First-principles data

* SrAg4In (F-43m): rSCAN mean atomic volume 21.4 Å^3/atom
* CsCl-type RuZr: PET-OMat-S (machine-learned potential) mean atomic volume 17.5 Å^3/atom [lab value: volume = 17.21 Å³/atom (diffraction)]
* Ga3AlP4 (R3m): GFN1-xTB (tight binding) mean atomic volume 22.2 Å^3/atom
* tetragonal indium bismuthide (InBi) (#129): PET-OMat-S (machine-learned potential) mean atomic volume 31.4 Å^3/atom [lab value: volume = 29.88 Å³/atom (diffraction)]
* cubic Ca3F8Pb (#221), ε_biax = +0.8% in the (001) plane: r²SCAN mean atomic volume 14.5 Å^3/atom
* Ga2PN (P4/mmm): PBEsol mean atomic volume 13.2 Å^3/atom
* tetragonal Cu2STe (#115): PBEsol mean atomic volume 20.1 Å^3/atom
* trigonal Al2Cu3Ni (#164): HSE06 mean atomic volume 12.8 Å^3/atom
* tetragonal GeO4Ti (#119), ε_biax = -3% in the (001) plane: PET-OMat-S (machine-learned potential) mean atomic volume 11.2 Å^3/atom
* AlB2P2As (Imm2), +0.5% biaxial strain in the (100) plane: MACE-MPA-0 (machine-learned potential) mean atomic volume 15.1 Å^3/atom
* trigonal CsF6GeLi (#149), ε_biax = -3% in the (0001) plane: BEEF-vdW mean atomic volume 17.1 Å^3/atom
* Nb4GeC2Sb (P-6m2): r²SCAN mean atomic volume 15.1 Å^3/atom
* SrMg2AuAg (Fmm2): r2SCAN+SOC mean atomic volume 24.1 Å^3/atom
* trigonal AlInN2 (#156): PBEsol mean atomic volume 12.9 Å^3/atom
* rhombohedral CSSc2 (#160), ε_biax = -1% in the (0001) plane: PBEsol mean atomic volume 14.7 Å^3/atom
* tetragonal AsIn2Sb (#123): PBEsol mean atomic volume 25.1 Å^3/atom
* SrHfPd2 (P4/mmm): PBEsol mean atomic volume 21.1 Å^3/atom
* cubic AlAsO6Sr2 (#225), +1% [111] uniaxial strain: PET-OMat-S (machine-learned potential) mean atomic volume 11.2 Å^3/atom
* orthorhombic F2TeTh (#59), -1.6% [001] uniaxial strain: r²SCAN mean atomic volume 19.4 Å^3/atom
* Ir3Ge (I4/mcm): r²SCAN mean atomic volume 14.3 Å^3/atom
* pyrite-type nickel disulfide (#205): PBEsol mean atomic volume 14.0 Å^3/atom [lab value: volume = 15.32 Å³/atom (295 K, diffraction)]
* monoclinic Ge4PbS2SnTe4 (#8), ε_biax = +3% in the (001) plane: PBEsol mean atomic volume 26.7 Å^3/atom
* tetragonal BeS2Zn (#115), +1.5% [001] uniaxial strain: PBEsol mean atomic volume 16.6 Å^3/atom
* hexagonal C2GaPZr4 (#187): PET-OMAD-S (machine-learned potential) mean atomic volume 15.9 Å^3/atom
* CsBrF6 (R-3m): SG4 mean atomic volume 20.3 Å^3/atom [lab value: CsBrF6 (R-3): volume = 17.48 Å³/atom (diffraction)]
* orthorhombic Pt2Ta (#71): HSEsol mean atomic volume 15.4 Å^3/atom [lab value: Pt2Ta (Cmcm): volume = 15.90 Å³/atom (diffraction)]
* SnPb3Se3Te (R3m): PBEsol mean atomic volume 31.5 Å^3/atom
* orthorhombic HfN4Ti3 (#25): PBEsol mean atomic volume 9.9 Å^3/atom
* hexagonal C2GaSnV4 (#187): OFR2 mean atomic volume 12.4 Å^3/atom
* monoclinic CaCd2Cs2S4 (#12), +2.4% [100] uniaxial strain: PBEsol mean atomic volume 28.4 Å^3/atom
* orthorhombic Co2NbNi2Rh (#44): LDA (remark: doubtful) mean atomic volume 11.5 Å^3/atom
* rhombohedral AuNi4 (#166), under 8 GPa pressure: HSE06 (remark: doubtful: the cell isn't fully relaxed) mean atomic volume 12.3 Å^3/atom